ordered TaMo0.5W0.5S4 in P1 by r²SCAN (remark: doubtful: the cells may differ in a second way, such as a distortion that only some of them made, so their differences needn't come from the stated change) => DOS near E_F (about ±0.4 eV) 0.395 states/eV per atom
ordered Hf1.5Zr0.5Pd in P4mm by v2-sregTM => DOS near E_F (about ±0.4 eV) 0.696 states/eV per atom
A15 V3Sn by AM05 => DOS near E_F (about ±0.4 eV) 1.380 states/eV per atom
TiMo2Ga9 in Fmmm, cell parameters taken from TiMo2Al9 by GGA-PBEsol => DOS near E_F (about ±0.4 eV) 0.426 states/eV per atom
MnGa4 in Im-3m, at a pressure of 2 GPa by GGA-PBEsol => DOS near E_F (about ±0.4 eV) 0.415 states/eV per atom, ω_max(Γ) of the simulation cell 360.3 cm^-1, largest local spin magnetic moment μ_spin 0.987 μ_B; vs measured: MnGa4 (cubic PtHg4 type, Im-3m) at ambient pressure: ordered moment = 0.8 μB (for Mn, 1.5 K, neutron powder diffraction)
CaMgAg4Se8 in I-4 by HSE (remark: doubtful: the average over energy may be far from the value at the Fermi level itself, and can even change the other way) => DOS near E_F (about ±0.4 eV) 0.188 states/eV per atom
BaRuIrGe2 in F222 by r²SCAN-L => DOS near E_F (about ±0.4 eV) 0.393 states/eV per atom
La3Cu2 in Fmmm by GGA-PBEsol => DOS near E_F (about ±0.4 eV) 1.103 states/eV per atom
Sn2PbTe3 in P6_322 by r²SCAN => DOS near E_F (about ±0.4 eV) 0.150 states/eV per atom, ω_max(Γ) of the simulation cell 123.7 cm^-1
Ti3Zn2Cd in Cmmm by LDA => DOS near E_F (about ±0.4 eV) 1.102 states/eV per atom, largest local spin magnetic moment μ_spin 0.000 μ_B
Ta2Ag3Pd in Pm by LDA => DOS near E_F (about ±0.4 eV) 0.568 states/eV per atom
GeTeSe in P3m1 by WC => DOS near E_F (about ±0.4 eV) 0.580 states/eV per atom
MgTeSe4 in P2/c by HSE => DOS near E_F (about ±0.4 eV) 0.273 states/eV per atom
Ti6Au4InPb in I4/mmm by HSE (remark: doubtful: the cells may be in different spin or electronic states, so their differences needn't come from the stated change) => DOS near E_F (about ±0.4 eV) 0.781 states/eV per atom, energy of mixing ΔE_mix (reference states: Ti3Au2In and Ti3Au2Pb, both in space group P4/mmm) 92.90 meV atom⁻¹
Ca3EuSn8 in P-3m1 by r²SCAN => DOS near E_F (about ±0.4 eV) 0.230 states/eV per atom, spin polarisation near the Fermi level 42.98 %, G_H 21.10 GPa, E_VRH 53.97 GPa, stiffness matrix element C11 83.01 GPa, stiffness matrix element C12 34.69 GPa
Hf3Ni6Zn2Ga in Immm by HSE => DOS near E_F (about ±0.4 eV) 0.486 states/eV per atom